Crystal  Space group  System  Functional  Volume [Å³/atom]  experimental value
YScV2O8  I-4m2  -  PBEsol  12.4  -
AuAgSn  P4/nmm  -  HSE06  20.4  -
cubic CaYRh4  F-43m  -  PET-OMAD-S (machine-learned potential)  17.1  -
trigonal In4Ga2As3Sb3  P3m1  -1% uniaxial strain along [1-100]  PBEsol  29.4  -
BaPt2Cu2  I4/mmm  -  HSE12  20.1  -
ZnZrRuRh  F-43m  -  HSE06  15.3  -
LN-type zinc metatitanate  -  +3% biaxial strain in the (0001) plane  PBEsol  10.5  -
monoclinic MgLaAgP2  Cm  -  r2SCAN  22.1  -
orthorhombic barium aluminate (BaAl2O4)  Ama2  -  PBEsol  14.7  BaAl2O4 (P6322): volume = 14.82 Å³/atom (diffraction)
WAg5  R32  -  EAM (force field)  17.3  -
cadmium germanium phosphide chalcopyrite  -  -3% biaxial strain in the (110) plane  PBEsol  21.3  unstrained CdGeP2 (I-42d): volume = 22.15 Å³/atom (diffraction)
tetragonal Ag2CdGeS4  I-42m  +1% uniaxial strain along [100]  HSE06  23.3  -